{"compound": "trigonal Zn7HgSe7Te", "space_group": "P3m1, #156", "method": "Stillinger-Weber (force field)", "elastic modulus C44 [GPa]": 22.42, "ν (Hill average)": 0.318, "v_L (polycrystal) [km s⁻¹]": 4.321, "S-wave velocity of the polycrystalline material [km s⁻¹]": 2.232, "elastic-constant Debye temperature T_D [K]": 257.4}
{"compound": "rhombohedral La2OSeF2", "space_group": "R-3m, #166", "system": "at 4 GPa", "method": "r²SCAN", "hole effective mass (harmonic mean over directions) [m0]": 1.232}
{"compound": "orthorhombic AgH2PO4", "space_group": "Fdd2, #43", "method": "GGA-PBEsol", "volume [Å³ per atom]": 10.2}
{"compound": "VSeS", "space_group": "Pm", "system": "spins ferromagnetic", "method": "HSE06+D3(BJ)", "net magnetization [Bohr magnetons per atom]": 0.36}
{"compound": "tetragonal Y6Sc2CN", "space_group": "P4/mmm, #123", "method": "r²SCAN", "crystallographic density D_x [g/cc]": 4.389, "average nearest-neighbor distance [angstrom]": 2.672, "lattice parameter a [angstrom]": 4.981, "lattice parameter c [angstrom]": 9.905, "average Sc-site bond length (12 nearest neighbors) [angstrom]": 3.515}
{"compound": "monoclinic Nb2NiPt", "space_group": "P2/m, #10", "system": "ε_biax = +1.5% in the (001) plane", "method": "r²SCAN", "volume [Å³ per atom]": 15.5}
{"compound": "β-MnB", "measured": "saturation moment per atom = 0.97 μB (0 K)", "method": "PBEsol+SOC", "net magnetization [Bohr magnetons per atom]": 0.92}
{"compound": "Sr2OsRhO6", "space_group": "R-3", "method": "CHGNet 0.3.0 (machine-learned potential)", "remark": "without LO-TO splitting", "highest Γ-point phonon frequency [1/cm]": 563}
{"compound": "trigonal CuWS2Se2", "space_group": "P-3m1, #164", "method": "r²SCAN+rVV10", "formation enthalpy [eV atom⁻¹]": -0.11}
{"compound": "rhombohedral InGaF6", "space_group": "R-3, #148", "method": "r²SCAN", "bulk modulus B_0 [GPa]": 34}
{"compound": "Cu3Au-type Ni3Sn", "system": "ε_biax = -1% in the (001) plane", "measured": "unstrained Ni3Sn (Pm-3m): volume = 13.03 Å³/atom (diffraction)", "method": "SevenNet-l3i5 (machine-learned potential)", "volume [Å³ per atom]": 12.8}
{"compound": "rhombohedral LaSiO", "space_group": "R-3m, #166", "method": "GGA-PBEsol", "electron effective mass [m0]": 0.32}